DFT results

tetragonal TiRuRhAl (P4mm); PBEsol; V/N 13.7 Å^3/atom
shandite-type Ni3Sn2S2 (R-3m); PET-MAD-S 1.6 (machine-learned potential); V/N 16.4 Å^3/atom; vs experimental value: volume = 16.25 Å³/atom (diffraction)
trigonal HfWMoC3 (P3m1); PET-OMAD-S (machine-learned potential) (remark: without LO-TO splitting); ω_max(Γ) 676 cm⁻¹
rhombohedral C (R-3m), pressurized to 4 GPa; rev-vdW-DF2; V/N 8.3 Å^3/atom; vs experimental value: C (Fd-3m) at ambient pressure: volume = 5.67 Å³/atom (diffraction)